TM predicts that monoclinic As2La8S3Sb3 (C2/m, #12) has an average DOS within approximately ±0.4 eV of the Fermi level of 0.378 states/eV per atom.
WC gives hexagonal Cr2Cu3Ge (P63/mmc, #194) (remark: not the ground state) an average DOS within approximately ±0.4 eV of the Fermi level of 0.771 states/eV per atom, a spin polarization P close to the Fermi level of 29.15 % and a highest spin moment of any atom of 3.081 μ_B.
DFT-PBEsol predicts that FeGe2 (P4/mmm) (spins alternating (110) planes) has an average DOS within approximately ±0.4 eV of the Fermi level of 0.581 states/eV per atom, a highest spin moment of any atom of 0.000 μ_B and a ΔE relative to the FM-initialized calculation of 1.82 meV per Fe atom. Experiment gives FeGe2 (tetragonal Al2Cu type, I4/mcm) an ordered moment of 1.2 μB (for Fe).
LAK gives La3Rh4Ge4 (Immm) an average DOS within approximately ±0.4 eV of the Fermi level of 0.505 states/eV per atom.
HSE12 predicts that Fe6In2SnPb3 (Imm2) (at 6 GPa) (remark: not the ground state) has an average DOS within approximately ±0.4 eV of the Fermi level of 0.289 states/eV per atom, a spin polarization P close to the Fermi level of -8.81 % and a highest spin moment of any atom of 2.978 μ_B.
HISS predicts that triclinic Al2CoPt (P1, #1) has an average DOS within approximately ±0.4 eV of the Fermi level of 0.139 states/eV per atom, a spin polarization P close to the Fermi level of -15.19 % and a highest spin moment of any atom of 1.706 μ_B.
DFT-PBEsol predicts that orthorhombic La2SbTe (Cmme, #67) has an average DOS within approximately ±0.4 eV of the Fermi level of 0.499 states/eV per atom, a Hill shear modulus of 29.95 GPa, an E_Hill of 76.95 GPa, a Voigt-Reuss-Hill Poisson ratio ν_VRH of 0.285, a longitudinal sound velocity vl (polycrystalline) of 3.883 km s⁻¹ and an isotropic aggregate VS of 2.130 km s⁻¹.
DFT (r2SCAN) gives monoclinic In6N2P3Sb (Pm, #6) (biaxial ε∥ = +1%, (010) plane) an average DOS within approximately ±0.4 eV of the Fermi level of 0.094 states/eV per atom, an energy relative to the unstrained structure of 1.627 meV atom⁻¹ and an average in-plane stress (tensile positive) of 1.289 GPa.
rVV10 gives triclinic C12H8Br2AuN4 (P-1, #2) (under 7.5 GPa) (remark: doubtful: the average over energy may be far from the value at the Fermi level itself, and can even change the other way) an average DOS within approximately ±0.4 eV of the Fermi level of 0.103 states/eV per atom.
DFT (r2SCAN) gives orthorhombic CaCdO8Ti4 (Amm2, #38) an average DOS within approximately ±0.4 eV of the Fermi level of 0.415 states/eV per atom.
DFT (r2SCAN) gives Mg3CdHf4Ni6 (Pm) (on the lattice of Mg3CdHf4Pt6) (remark: doubtful: the average over energy may be far from the value at the Fermi level itself, and can even change the other way) an average DOS within approximately ±0.4 eV of the Fermi level of 0.684 states/eV per atom.
AM05 gives fct FePt (remark: not the ground state) an average DOS within approximately ±0.4 eV of the Fermi level of 1.201 states/eV per atom and a highest spin moment of any atom of 2.790 μ_B. In experiments on FePt (P4/mmm), the ordered moment is 2.8 μB (for Fe, by neutron diffraction, on a bulk sample).